First-principles data

We ran PBEsol on an atomically thin sheet of MgP2S6Sn (+1.6% biaxial strain in its plane) and found that its mh* (harmonic average over directions) is 0.768 mₑ, its E(ε) − E(0) is 3.414 meV per atom and its mean in-plane stress (σxx + σyy)/2 (negative in compression) is 1.020 N/m.
We ran PBEsol on Hf2O8TiV (No. 12) (-0.8% biaxial strain in the (001) plane) (remark: doubtful) and found that its density of states within about 0.4 eV of the Fermi energy is 0.269 states/eV per atom and its degree of spin polarisation around EF is 96.69 %.
When In4NPAs2 (R3m) is calculated with r2SCAN, the V/N is 24.4 Å^3/atom.
When Nb6PtPd (P4/mmm) (-0.5% biaxial strain in the (110) plane) is calculated with PBE, the out-of-plane strain normal to (110) is 0.534 %.
When S3SeSnW (No. 156) (+2% biaxial strain in the (0001) plane) is calculated with r²SCAN+D3(BJ), the V/N is 21.4 Å^3/atom.
We ran PBE on wurtzite MgO and found that its V/N is 12.5 Å^3/atom. When MgO (Fm-3m) is measured, the volume is 9.35 Å³/atom (300 K, diffraction).
When SiC (P-6m2) is calculated with RPBE+D3, the V/N is 9.1 Å^3/atom. In experiments on SiC (R3m), the volume is 10.36 Å³/atom (diffraction).
We ran LDA on M'-O4TaY and found that its electron effective mass m* is 1.57 mₑ.
When Pt3TeSe5 (P3m1) is calculated with rev-vdW-DF2, the V/N is 21.3 Å^3/atom.
When SnGe2Se3 (P-3m1) (+3% biaxial strain in the (0001) plane) is calculated with r2SCAN, the V/N is 24.6 Å^3/atom.
We ran PET-OMat-S (machine-learned potential) on Al4N5Y (No. 166) and found that its V/N is 9.6 Å^3/atom.
When Mg3S8Zn5 (No. 6) is calculated with PBE, the mh* (harmonic average over directions) is 0.525 mₑ.
When CdHgZnSe3 (Imm2) is calculated with PBEsol (remark: doubtful: the gap is so narrow that the bands may be crossed or inverted), the calculated minimum vertical band gap is 0.088 eV.
When NdO3Y (No. 156) is calculated with MACE-MPA-0 (machine-learned potential), the V/N is 14.8 Å^3/atom.
We ran PBE on W2MoO9 (Cmmm) (+3.6% biaxial strain in the (001) plane, other dimensions held) and found that its E(ε) − E(0) is 49.44 meV per atom and its average in-plane stress (tensile positive) is 13.61 GPa.
When KLaO6Ti2 (No. 121) (+1% uniaxial strain along [001]) is calculated with PBEsol, the mean transverse strain ε_trans is -0.290 %.
When TiTaCN (P3m1) is calculated with PBEsol, the V/N is 10.5 Å^3/atom.
We ran LDA on K6S4Zn (No. 186) (+1.5% uniaxial strain along [11-20], other dimensions held) (remark: doubtful) and found that its mh* (harmonic average over directions) is 1.226 mₑ.
When La2O10Tl2V3 (No. 139) is calculated with PBE+U, the V/N is 14.2 Å^3/atom.
When AsGa4Sb3 (No. 38) is calculated with HSE06 (remark: doubtful: the gap is so narrow that the bands may be crossed or inverted), the calculated minimum vertical band gap is 0.067 eV. In the lab, GaAs0.25Sb0.75 (alloy, F-43m) shows a band gap of 0.68 eV (polycrystal, 300 K, optical).
We ran PBEsol on cubic CdCl3Cs and found that its isotropic shear modulus μ (Hill approximation) is 16.49 GPa, its isotropic Young's modulus in the Voigt–Reuss–Hill (VRH) scheme is 42.97 GPa, its elastic stiffness constant C11 is 65.22 GPa, its elastic stiffness constant C12 is 21.79 GPa and its elastic stiffness constant C44 is 13.71 GPa.
We ran PET-OMat-S (machine-learned potential) on PbSe2Sn (No. 123) and found that its bulk elastic modulus is 47 GPa.
When AgNaSe (No. 129) is calculated with PBE+D3(BJ), the elastic stiffness constant C44 is 14.93 GPa, the Poisson's ratio (Voigt–Reuss–Hill average) is 0.311, the longitudinal sound velocity vl (polycrystalline) is 3.512 km/s, the vt (polycrystal) is 1.838 km/s and the Debye temperature ΘD from the average sound velocity is 222.3 K.
We ran SevenNet-l3i5 (machine-learned potential) on HgSeSnTe (No. 160) and found that its formation enthalpy is -0.20 eV per atom.